DFT results

With r2SCAN, we obtain for Sr2Fe4GeP3 (#38) a length of lattice vector a of 5.478 Å, a b-axis length of 5.479 Å, a unit-cell edge length c of 11.07 Å, a crystal density of 5.639 g/cm^3 and an avg. NN distance rNN of 2.388 Å.
Calculations on RuWO5 (#38) (+1.5% biaxial strain in the (100) plane) with r2SCAN yield a length of lattice vector a of 3.730 Å, a b-axis length of 3.978 Å, a unit-cell edge length c of 12.54 Å, a crystal density of 6.512 g/cm^3, an avg. NN distance rNN of 1.893 Å and a minimum distance from Ru to its nearest neighbors of 1.865 Å.
With PBEsol, we obtain for MnCu4S5 (I-4) (-2% biaxial strain in the (001) plane) a length of lattice vector a of 7.954 Å, a unit-cell edge length c of 5.288 Å, a crystal density of 4.660 g/cm^3, an avg. NN distance rNN of 2.166 Å, a minimum distance from S to its nearest neighbors of 2.119 Å and a maximum distance from S to its first-shell neighbors of 2.262 Å.
With r2SCAN, we obtain for Nb5Se4 (#87) a length of lattice vector a of 9.945 Å, a unit-cell edge length c of 3.449 Å, a crystal density of 7.599 g/cm^3 and an avg. NN distance rNN of 2.639 Å. When it is measured, a = 9.852 Å (298 K, powder X-ray diffraction).
Calculations on Ru2Al3 (I4/mmm) (at 5 GPa) with r2SCAN yield a length of lattice vector a of 3.055 Å, a unit-cell edge length c of 14.13 Å, a crystal density of 7.129 g/cm^3, an avg. NN distance rNN of 2.523 Å, a minimum distance from Ru to its nearest neighbors of 2.496 Å and a maximum distance from Ru to its first-shell neighbors of 3.055 Å.
With r2SCAN, we obtain for Mg2PN3 (Cmce) a length of lattice vector a of 5.064 Å, a b-axis length of 9.545 Å, a unit-cell edge length c of 10.00 Å, a crystal density of 3.342 g/cm^3 and an avg. NN distance rNN of 1.773 Å.
With rev-vdW-DF2, we obtain for VSn2PtS8 (#10) (-2.4% uniaxial strain along [100]) a length of lattice vector a of 6.076 Å, a b-axis length of 3.576 Å, a unit-cell edge length c of 11.26 Å, a crystal density of 5.024 g/cm^3, an avg. NN distance rNN of 2.476 Å and a minimum distance from Sn to its nearest neighbors of 2.542 Å.
Calculations on In3Al2Sb3As2 (#8) with HSE06 yield a length of lattice vector a of 14.56 Å, a b-axis length of 4.385 Å, a unit-cell edge length c of 10.69 Å, a crystal density of 5.103 g/cm^3, an avg. NN distance rNN of 2.588 Å and a β (conventional cell) of 119.4 deg.
With HSE06, we obtain for chalcopyrite CuInS2 (I-42d) (at 6 GPa) a length of lattice vector a of 5.401 Å, a unit-cell edge length c of 10.95 Å, a crystal density of 5.042 g/cm^3, an avg. NN distance rNN of 2.312 Å, a minimum distance from S to its nearest neighbors of 2.272 Å and a maximum distance from S to its first-shell neighbors of 2.432 Å. Experimentally, CuInS2 (I-42d) at ambient pressure has a = 5.52 Å (298 K). Experimentally, CuInS2 (chalcopyrite, I-42d) at ambient pressure has a density of 4.75 g/cm³.
With HSE06, we obtain for LiAgCrO4 (#82) a length of lattice vector a of 5.087 Å, a unit-cell edge length c of 8.120 Å, a crystal density of 3.648 g/cm^3, an avg. NN distance rNN of 1.785 Å, a minimum distance from O to its nearest neighbors of 1.636 Å and a maximum distance from O to its first-shell neighbors of 1.636 Å.
Calculations on Zr4Si4Te2SeS (#107) with PBEsol yield a length of lattice vector a of 5.082 Å, a unit-cell edge length c of 17.92 Å, a crystal density of 6.053 g/cm^3 and an avg. NN distance rNN of 2.687 Å.
With r2SCAN, we obtain for Rh2Pt3Cu2 (#160) (at 16 GPa) a length of lattice vector a of 2.671 Å, a unit-cell edge length c of 44.80 Å, a crystal density of 16.52 g/cm^3, an avg. NN distance rNN of 2.568 Å, a minimum distance from Rh to its nearest neighbors of 2.542 Å and a maximum distance from Rh to its first-shell neighbors of 2.700 Å.
With r2SCAN, we obtain for Mg2V3O8 (#12) a length of lattice vector a of 10.55 Å, a b-axis length of 5.724 Å, a unit-cell edge length c of 4.784 Å, a crystal density of 4.092 g/cm^3, an avg. NN distance rNN of 1.874 Å and a β (conventional cell) of 112.3 deg.
With HSE06, we obtain for LiAcFeH6 (#156) (-1.5% uniaxial strain along [0001]) a length of lattice vector a of 4.802 Å, a unit-cell edge length c of 4.404 Å, a crystal density of 5.585 g/cm^3, an avg. NN distance rNN of 1.747 Å, a minimum distance from Li to its nearest neighbors of 1.974 Å and a maximum distance from Li to its first-shell neighbors of 1.974 Å.
Calculations on Ga5Al2P4Sb3 (#160) with r2SCAN yield a length of lattice vector a of 4.070 Å, a unit-cell edge length c of 70.18 Å, a crystal density of 4.411 g/cm^3 and an avg. NN distance rNN of 2.436 Å.
Calculations on UBi2O6 (#164) (+1.5% biaxial strain in the (0001) plane) with r2SCAN yield a length of lattice vector a of 3.959 Å, a unit-cell edge length c of 9.342 Å, a crystal density of 9.845 g/cm^3, an avg. NN distance rNN of 2.198 Å, a minimum distance from U to its nearest neighbors of 1.974 Å and a maximum distance from U to its first-shell neighbors of 1.974 Å.
Calculations on CdAg3 (P63/mmc) (-0.75% biaxial strain in the (0001) plane) with r2SCAN yield a length of lattice vector a of 5.817 Å, a unit-cell edge length c of 4.881 Å, a crystal density of 10.12 g/cm^3, an avg. NN distance rNN of 2.892 Å, a minimum distance from Ag to its nearest neighbors of 2.886 Å and a maximum distance from Ag to its first-shell neighbors of 2.970 Å.
With HSE06, we obtain for LiGeBiTe3 (#156) a length of lattice vector a of 4.304 Å, a unit-cell edge length c of 10.73 Å, a crystal density of 6.476 g/cm^3 and an avg. NN distance rNN of 2.979 Å.
With HSE06+D3, we obtain for β-KrF2 (at 3 GPa) a length of lattice vector a of 4.412 Å, a unit-cell edge length c of 5.505 Å, a crystal density of 3.775 g/cm^3, an avg. NN distance rNN of 1.868 Å, a minimum distance from Kr to its nearest neighbors of 1.868 Å and a maximum distance from Kr to its first-shell neighbors of 1.868 Å. As measured, KrF2 (P42/mnm) at ambient pressure has a = 4.585, c = 5.827 Å (193 K). As measured, KrF2 (solid) at ambient pressure has a density of 3.2 g/cm³.
Calculations on C3IN (#11) (at 3 GPa) with HSE06+D3 yield a length of lattice vector a of 5.132 Å, a b-axis length of 6.012 Å, a unit-cell edge length c of 5.917 Å, a crystal density of 3.256 g/cm^3, an avg. NN distance rNN of 1.340 Å and a mean first-shell distance at the I site of 1.961 Å.
With r2SCAN, we obtain for SrCaY4O8 (Amm2) (+1.2% biaxial strain in the (001) plane) a length of lattice vector a of 11.13 Å, a b-axis length of 3.373 Å, a unit-cell edge length c of 10.98 Å, a crystal density of 4.922 g/cm^3, an avg. NN distance rNN of 2.275 Å and a minimum distance from Ca to its nearest neighbors of 2.314 Å.
Calculations on Ta4ReSe10 (Cm) with r2SCAN+rVV10 yield a length of lattice vector a of 18.83 Å, a b-axis length of 3.415 Å, a unit-cell edge length c of 10.20 Å, a crystal density of 8.675 g/cm^3, an avg. NN distance rNN of 2.558 Å and a β (conventional cell) of 97.23 deg.
With r2SCAN, we obtain for Ag12CuAu (#65) a length of lattice vector a of 4.072 Å, a b-axis length of 28.56 Å, a unit-cell edge length c of 4.076 Å, a crystal density of 10.89 g/cm^3, an avg. NN distance rNN of 2.856 Å and a minimum distance from Au to its nearest neighbors of 2.825 Å.
With r2SCAN, we obtain for TlC4O2F2 (#2) (+0.75% uniaxial strain along [010]) a length of lattice vector a of 3.643 Å, a b-axis length of 6.834 Å, a unit-cell edge length c of 10.15 Å, a crystal density of 4.449 g/cm^3, an avg. NN distance rNN of 1.484 Å and a minimum distance from Tl to its nearest neighbors of 2.782 Å. In experiments on TlC4O2F2 (P-1), a = 3.718, b = 6.76, c = 10.202 Å (293 K, X-ray diffraction, on the paper's own axes).